With DFT-r2SCAN, we obtain for TaHfSi (P3212) a density of states N(E) averaged over approximately E_F ± 0.2 eV of 0.613 states/eV per atom.
Calculations on Al4GeSiS10 (Pmn21) (+1.6% biaxial strain in the (001) plane) with HSE06@PBE yield a theoretical energy gap of 2.9 eV.
With MACE-MPA-0 (machine-learned potential), we obtain for Ti5CN4 (C2/m) (-1% biaxial strain in the (001) plane) an average volume per atom of 9 Å^3/atom.
Calculations on ScBiAl2O6 (#164) with DFT-r2SCAN yield a harmonic average of the effective mass of holes over crystal directions of 1.332 m0.
Calculations on bcc Na with rev-vdW-DF2 yield an average volume per atom of 37 Å^3/atom. In the lab, Na (Im-3m) shows a volume of 37.98 Å³/atom (78 K, diffraction).
Calculations on Rb2EuIn7 (Cmcm) with PBE+U yield an average volume per atom of 32 Å^3/atom.
Calculations on NaCl-type GdBi (biaxial ε_∥ = +1.6%, (111) plane) with DFT (LDA) (remark: doubtful) yield a density of states N(E) averaged over approximately E_F ± 0.2 eV of 0.162 states/eV per atom and a spin polarization around the Fermi energy of 15.54 %.
Calculations on MgAgPO4 (#63) with DFT-PBEsol yield a CBM effective mass of 0.40 m0.
Calculations on Ta3SiGe4 (P-43m) with PET-OMat-S (machine-learned potential) (remark: without LO-TO splitting) yield an ω_max(Γ) of 306 cm-1.
With DFT-r2SCAN, we obtain for GeSiCSn (#8) (at 10 GPa) a unit-cell edge length a of 12.74 Å, a b-axis lattice constant of 3.042 Å, a cell parameter along the c axis of 6.904 Å, a theoretical density of 5.876 g/cm³, an average nearest-neighbor distance of 2.049 Å and a shortest center-to-vertex distance in the Ge coordination polyhedron of 2.337 Å.
With DFT-HSE06, we obtain for a two-dimensional structure of VOBr (isotropic in-plane strain of +1%) a magnetization M of 0.7 μ_B/atom.
Calculations on ilmenite NaSbO3 with PET-OMAD-S (machine-learned potential) yield an elastic stiffness c44 of 19.58 GPa, an isotropic Poisson ratio (VRH) of 0.297, a v_L (polycrystal) of 5.021 km/s, a polycrystalline transverse sound velocity of 2.700 km/s and a θ_D^el of 379.4 K.